Calculated properties

Cu12RuO4(PO4)3 in Cm by r²SCAN → calculated bandgap 0.08 eV
(10-10) Sc<sub>6</sub>CoTe<sub>2</sub> surface in P-62m by r²SCAN → surface formation energy 0.75 J m⁻²
FeVO4 in Cmcm, neutral O vacancy, O-rich by r²SCAN → E<sub>f</sub> 4.14 eV
NaNi3O6 in C2/m, (001) surface by RPBE (remark: relaxed again to a volume 9% larger than its try's) → ΔE_O (RPBE) 2.948 eV, RPBE adsorption energy of OOH 3.83 eV, RPBE adsorption energy difference ΔE_O − ΔE_OOH -0.88 eV
Bi3Mn2O6Cl in P2/c, (010) surface by the study of adsorption in HSE06+D4 (starting from r2SCAN's structures) → CO adsorption energy (HSE06+D4) -0.17 eV
Zr<sub>3</sub>CuN in Cmcm by r²SCAN → crystallographic density D<sub>x</sub> 7.04 g/cc, decomposition energy (negative if stable) -27 meV atom⁻¹, energy of cohesion 6.09 eV/atom, DOS at E<sub>F</sub> 0.66 per eV per atom
CaAl2O4 in P21/c, Be on Al's site by the study of a defect (r2SCAN, along one configuration coordinate) → defect luminescence FWHM at 300 K 0.82 eV, defect Huang-Rhys factor S 20.3
Pd4CdSi2 in P42/mnm, (201) surface by r²SCAN → surface formation energy 1.23 J m⁻²
Co3Al in Fm-3m, (210) surface by r²SCAN → vacuum work function 4.42 eV
TlCu<sub>3</sub>Se<sub>2</sub> in C2/m by r²SCAN → calculated bandgap 0.28 eV
ThTa2O7 in C2/m by HSE → calculated direct band gap 4.27 eV, calculated electronic band gap E<sub>g</sub> with SOC included 4.25 eV
Ti<sub>5</sub>Rh<sub>6</sub>In in P2/m by r2SCAN+rVV10 → net magnetization 0.00 Bohr magnetons per atom
ilmenite FeTiO<sub>3</sub> in R-3 by HSE → net magnetization 0.00 Bohr magnetons per atom
β-Ga2O3 in C2/m, no spin by r2SCAN+U → ΔE<sub>f</sub> -2.18 eV/atom [observed: Ga2O3 (monoclinic, C2/m): formation enthalpy = -1089.1 kJ/mol (298 K)]
(10-11) Y<sub>3</sub>GaN<sub>2</sub> surface in P6<sub>3</sub>/mmc by DFT-LDA → surface formation energy 1.38 J m⁻²
Pt<sub>3</sub>Sn<sub>2</sub>Sb<sub>4</sub> in Pm, interstitial N atom (N<sub>i</sub>) by r²SCAN → interstitial nitrogen binding energy -2.65 eV, volume occupied by a single inserted N atom 11.0 Å^3, net cell magnetic moment change ΔM for one added N atom 0.00 μB
(100) CaBeSi<sub>2</sub>N<sub>4</sub> surface in I-4 by r²SCAN → IP 3.49 eV
GdV<sub>2</sub>O<sub>4</sub> in Pnma by r²SCAN → modulus of elasticity in shear 94 GPa, Young's modulus E 241 GPa
BiIn<sub>2</sub>O<sub>5</sub> in C2/c by r²SCAN → elongation ratio of the Wulff shape 1.13, Wulff shape flatness 1.031, largest {hkl} Wulff area fraction 34 %, surface energy weighted by Wulff facet area fractions 0.73 J m⁻², ΔE<sub>f</sub> (5 nm particle) -1.381 eV/atom, degree of sphericity of the equilibrium crystal habit 0.92
(121) PuCuAl surface in Imma by r²SCAN → r²SCAN adsorption energy of H<sub>2</sub>O -0.88 eV, r²SCAN adsorption energy of NH<sub>3</sub> -0.97 eV, r2SCAN adsorption energy difference (H<sub>2</sub>O minus NH<sub>3</sub>) 0.091 eV
Li<sub>2</sub>SnSe<sub>3</sub> in Cc by HSE06+D3 → calculated bandgap 2.32 eV
Sr(N<sub>3</sub>)<sub>2</sub> in Fddd by HSE → ΔE<sub>f</sub> -0.09 eV/atom [observed: formation enthalpy = 8.8 kJ/mol (298 K)]
GaAl16As15S48 in Cm by HSE → calculated bandgap 1.97 eV
Sc<sub>2</sub>GeO<sub>5</sub> in C2/c, Cu substitutional on Sc (Cu<sub>Sc</sub>) by r2SCAN, against HSE06's band edges → defect donor level below the conduction band edge 5.42 eV, acceptor level above the VBM 2.30 eV, deepest defect level measured from the nearest band edge 2.30 eV
Ca<sub>8</sub>PbZn<sub>7</sub>O<sub>16</sub> in Cm by r2SCANh → ΔE<sub>f</sub> -2.31 eV/atom
Sr2InF7 in P21/c by r²SCAN → ΔE<sub>f</sub> -3.70 eV/atom
Y<sub>6</sub>OsO<sub>12</sub> in R-3 by r²SCAN → calculated bandgap 0.32 eV
spinel CdIn2O4 in Fd-3m by G0W0 from r2SCAN → calculated G0W0 band gap 2.83 eV
MnMo<sub>3</sub>Sb<sub>4</sub>O<sub>4</sub>F<sub>36</sub> in P1 by r2SCAN+rVV10 (remark: the magnetic order is undecided) → net magnetization 0.02 Bohr magnetons per atom
Cu<sub>2</sub>CdSnSe<sub>3</sub>S in Cm by r2SCAN+rVV10 → volume per atom 23.3 Å³ per atom
Zn<sub>5</sub>Te<sub>4</sub>Se in P3m1, In substitutional on Zn (In<sub>Zn</sub>) by r2SCAN+rVV10, against HSE06's band edges → defect donor level below the conduction band edge 0.35 eV, deepest defect level measured from the nearest band edge 0.35 eV
dhcp Sm in P6<sub>3</sub>/mmc by r²SCAN → volume per atom 34.1 Å³ per atom [observed: Sm (R-3m): volume = 33.12 Å³/atom (diffraction)]